Benchmark for K2NaAg3C6N6 (P-31m)

Lattice constant c. Calculations give 8.688 Å with r2SCAN, 8.556 Å with HSE06 and 8.656 Å with PBEsol. In the lab it is 8.577 Å (diffraction).

Lattice constant a. Calculations give 6.85 Å with PBEsol, 6.88 Å with r2SCAN and 7.215 Å with HSE06. In the lab it is 7.051 Å (diffraction).

Volume. Calculations give 19.79 Å³/atom with r2SCAN. Measurements give 20.51 Å³/atom (diffraction).